Simulation summary

Mg3ZnO4 (P4/mmm, #123); HSE06@PBE; calculated band gap: 4.33 eV
HfO2 (P42/nmc, #137); HSE06@PBE; calculated band gap: 6.48 eV; vs measured: HfO2 (phase not stated): band gap = 5.6 eV
TaMnRuAl (F-43m, #216); WC; calculated band gap: 0.00 eV
Mg5Se2Te3 (C2/m, #12); GW (G₀W₀@PBE); calculated band gap: 1.59 eV
Ru2Co2NiSi10 (Cm, #8), (001) biaxial strain, ε = +2%; BLYP; calculated band gap: 0.00 eV
HfSiN2O (Cm, #8); PBEsol (remark: doubtful); calculated band gap: 3.07 eV
MnCoPd3Ni3 (Pmm2); PBEsol; calculated band gap: 0.00 eV
CsTiBr3 (P63/mmc), +1% uniaxial strain along [1-100]; revPBE; calculated band gap: 0.00 eV
GaVTe4 (P2/m, #10); PW91; calculated band gap: 0.00 eV
cubic RbZnF3, (110) plane strained biaxially by +2%, remaining dimensions unchanged; HSE06@PBE; calculated band gap: 6.13 eV
SnCSi2O8 (Pmmm, #47); r²SCAN+rVV10; calculated band gap: 0.00 eV
SiSn (F-43m, #216); LDA; calculated band gap: 0.38 eV
Ag9InGaBi (P3m1, #156); AM05; calculated band gap: 0.00 eV
GaAl2N3 (Cm, #8), uniaxial strain ∥ [100]: -2.4%; LDA; calculated band gap: 3.26 eV; vs measured: GaAl2N3 (alloy, P63mc): band gap = 4.87 eV (film, optical transmittance and reflectance)
InGa2AlAs4 (P-4m2, #115), -3.6% axial strain along [100] at fixed cross-section; HSE06@PBE; calculated band gap: 1.17 eV
ZrMo2N3 (P6322, #182); LDA; calculated band gap: 0.00 eV
AlIn2GaO6 (P-6m2, #187); HSE06; calculated band gap: 3.24 eV
CrTaTe4 (P2/m, #10); LDA; calculated band gap: 0.00 eV
NbN (P63mc, #186); HSE06; calculated band gap: 0.00 eV; vs measured: NbN (δ, cubic, Fm-3m): band gap = 0 eV (a metal, no gap)
double perovskite Ca3WO6, (001) biaxial strain, ε = +1.6%; PBE; calculated band gap: 3.07 eV; vs measured: unstrained Ca3WO6 (P21/c): band gap = 3.6 eV (powder, diffuse reflectance)
Mo2S3Te (P3m1, #156), (0001) biaxial strain, ε = -1.5%; r²SCAN+D3(BJ); calculated band gap: 0.58 eV
TiNbN2 (P4/mmm, #123), uniaxial strain ∥ [001]: -1.6%; SCAN; calculated band gap: 0.00 eV
CuCo7O8 (R-3m), on the lattice of LiCo7O8; AM05; calculated band gap: 0.00 eV
GaAlSb2 (P3m1, #156), uniaxial strain ∥ [11-20]: -1.5%; PBE0@PBE; calculated band gap: 1.57 eV
Ge; SCAN (remark: doubtful: the gap is so narrow that the bands may be crossed or inverted); calculated band gap: 0.14 eV
AlB3N4 (R3m, #160), under 1 GPa; LDA; calculated band gap: 0.49 eV
Cu2O (Pn-3m, #224); HSE06; calculated band gap: 2.13 eV; vs measured: band gap = 2.17 eV (cubic, 298 K)
B2AlAs3 (Imm2); GW (G₀W₀@PBE); calculated band gap: 1.02 eV
SnPtSe4 (P2/m, #10), with the lattice vectors of TiPtSe4; vdW-DF2; calculated band gap: 0.42 eV
Ga5N2As3 (C2, #5), (100) biaxial strain, ε = -3%; PBEsol; calculated band gap: 0.46 eV
SnPtS4 (P-3m1, #164); WC; calculated band gap: 0.50 eV
Fe6GaAs (P-6m2, #187), NM calculation; PBE; calculated band gap: 0.00 eV